RbAlO2 (Fd-3m): theory against experiment

Volume: calculated: PET-MAD-S 1.6 (machine-learned potential) 16.11 Å³/atom; HSE06+D3 15.8 Å³/atom; RPBE 17.24 Å³/atom; WC 16.34 Å³/atom; SevenNet-0+D3(BJ) (machine-learned potential) 16.38 Å³/atom; HSE 16.2 Å³/atom; r²SCAN+rVV10 16.01 Å³/atom; PW91 16.8 Å³/atom; PET-OMat-S (machine-learned potential) 16.69 Å³/atom; DFT-LDA 15.75 Å³/atom; GGA-PBE 16.7 Å³/atom; r²SCAN 16.15 Å³/atom; GGA-PBEsol 16.27 Å³/atom; LAK 16.22 Å³/atom | experiment: 15.47 Å³/atom (diffraction)
Lattice constant a: calculated: GGA-PBEsol 8.044 Å; GGA-PBE 8.115 Å | experiment: 7.91 Å (diffraction)